ScIn2N3 [P3m1] by PBEsol (remark: doubtful) -> harmonic average of the effective mass of holes over crystal directions 0.711 mₑ
RhIrSrO6 [P312] by r²SCAN -> lowest optical phonon frequency at Γ (imaginary shown as negative) 78.24 cm⁻¹
ZnSr2Se2F2 [P-4m2] by PBEsol -> isotropic shear modulus μ (Hill approximation) 32.66 GPa, Young's modulus E in the Hill approximation 82.58 GPa, elastic constant C11 118.5 GPa, elastic constant C12 25.27 GPa, elastic constant C13 41.65 GPa
Nb2HfN [P4/nmm] by HSE12s -> volume per atom 15.0 Å^3/atom
wurtzite AlN [P63mc], -0.8% biaxial strain in the (11-20) plane by LDA -> energy relative to the unstrained structure 1.684 meV/atom, average in-plane stress (tensile positive) -3.323 GPa
Ir7Fe [Fm-3m] by PBEsol (remark: not the ground state) -> spin polarization around the Fermi energy 26.01 %, isotropic shear modulus μ (Hill approximation) 212.5 GPa, Young's modulus E in the Hill approximation 527.2 GPa, elastic constant C11 554.9 GPa, elastic constant C12 230.1 GPa, elastic constant C44 254.4 GPa
Xe [P63/mmc], pressure: 4.5 GPa by r²SCAN+D3(BJ) -> calculated energy band gap 7.26 eV; vs experimental value: Xe (Fm-3m) at ambient pressure: band gap 9.3 eV (exciton series limit in absorption and reflection)
ordered CuGaSe1.5S0.5 [C2] by r²SCAN -> volume per atom 21.0 Å^3/atom
RuMoVTa [P4mm], under biaxial strain of +1% in the (100) plane by PET-MAD-S 1.6 (machine-learned potential) -> lowest optical phonon frequency at Γ (imaginary shown as negative) 122.2 cm⁻¹
CuPbF6 [R-3] by PET-OMat-S (machine-learned potential) (remark: without LO-TO splitting) -> ω_max(Γ) 439 cm⁻¹
Au2Cs3Cl [Immm] by vdW-DF3-opt1 -> calculated energy band gap 2.44 eV
AlCuSTe [Cc], under biaxial strain of +2% in the (001) plane by PBEsol -> calculated energy band gap 1.22 eV
Ga3Au4 [I4/mmm] by HSE06 -> calculated energy band gap 0.00 eV
Zn3Au [Pm-3m], same cell size and shape as AuNi3 by AM05 -> lowest optical phonon frequency at Γ (imaginary shown as negative) 140.3 cm⁻¹
zinc-blende GaN [F-43m], under biaxial strain of +2.4% in the (110) plane by TASK -> calculated energy band gap 2.37 eV; vs experimental value: unstrained GaN (zincblende, F-43m): band gap 3.3 eV (0 K, direct)
Mo2Ti [Cmcm] by LDA -> electronic density of states near the Fermi level (within about 0.2 eV) 0.847 states/eV per atom
SiO2 [C2], under biaxial strain of -0.8% in the (010) plane by HISS -> calculated energy band gap 8.49 eV; vs experimental value: unstrained SiO2 (phase not stated): band gap 9.0 eV (300 K)
Al2Ru3W [P4/mmm], under biaxial strain of +2% in the (100) plane by r²SCAN+SOC -> volume per atom 14.1 Å^3/atom
NaBO2 [C2/c] by rVV10 -> isotropic shear modulus μ (Hill approximation) 27.26 GPa, Young's modulus E in the Hill approximation 68.93 GPa, Hill-averaged Poisson ratio 0.265, speed of sound (longitudinal, polycrystalline) 5.794 km s⁻¹, transverse acoustic velocity vT in polycrystalline form 3.279 km s⁻¹
Al9NbTaMo [Fmm2] by PBEsol -> lowest optical phonon frequency at Γ (imaginary shown as negative) 87.71 cm⁻¹, e-ph coupling constant 0.517, electron mean free path (EMFP) at 300 K 3.846 nm
InGa5PAs5 [P3m1] by r²SCAN -> lowest optical phonon frequency at Γ (imaginary shown as negative) 35.90 cm⁻¹, lattice thermal conductivity (κxx + κyy + κzz)/3 at 300 K 19.61 W/(m·K), lattice contribution to the thermal conductivity normal to the c axis at 300 K 23.05 W/(m·K), Tr(κL)/3 at 300 K with zero isotopic mass variance 19.91 W/(m·K)
CaK2Cl4 [C2/m] by r²SCAN (remark: without LO-TO splitting) -> ω_max(Γ) 252 cm⁻¹
Te2Se [P63mc], pressure: 1.5 GPa by CHGNet 0.3.0+D3(BJ) (machine-learned potential) -> volume per atom 26.3 Å^3/atom
SnHfSi2O8 [I-4m2] by PET-OMat-S (machine-learned potential) -> volume per atom 11.0 Å^3/atom
stibnite Sb2S3, under biaxial strain of +1.5% in the (001) plane by r²SCAN+D3(BJ) -> lattice constant a 11.63 Å, b-axis lattice constant 3.895 Å, cell parameter along the c axis 11.06 Å, calculated density 4.503 g/cm3, mean nearest-neighbour distance 2.507 Å, shortest bond length from Sb to its first coordination sphere 2.463 Å; vs experimental value: Sb2S3 (Pnma): a = 11.32, b = 3.833, c = 11.233 Å (diffraction, on the paper's own axes); unstrained Sb2S3 (black, Pnma): density 4.6 g/cm³ (298 K)
GaIn2P3 [P3m1], under biaxial strain of -0.75% in the (0001) plane by HSE06 -> calculated energy band gap 1.44 eV
CsLiI2 [P4/nmm], +3% uniaxial strain along [001] by r²SCAN -> ⟨ε⊥⟩ -0.246 %
Al4Cu2Rh [I4/mmm] by PBEsol -> elastic constant C33 165.7 GPa, elastic constant C44 101.1 GPa, Hill-averaged Poisson ratio 0.296, speed of sound (longitudinal, polycrystalline) 6.315 km s⁻¹, transverse acoustic velocity vT in polycrystalline form 3.397 km s⁻¹, Debye temperature from elastic wave velocities 464.3 K
r-BN [R3m], under biaxial strain of +2% in the (0001) plane by HSE06 -> calculated min. direct gap 5.944 eV; vs experimental value: BN (hexagonal layered, P63/mmc): smallest direct gap 6.36 eV (film, 300 K, photocurrent excitation spectroscopy)
ordered Zr0.5Ti0.5W2 [F-43m] by OFR2 -> electronic density of states near the Fermi level (within about 0.2 eV) 0.438 states/eV per atom
Cd2Sc [P6/mmm] by PET-OMAD-S (machine-learned potential) (remark: without LO-TO splitting) -> ω_max(Γ) 174 cm⁻¹
Mg3ZnS4 [Cmmm] by PBEsol -> calculated energy band gap 1.20 eV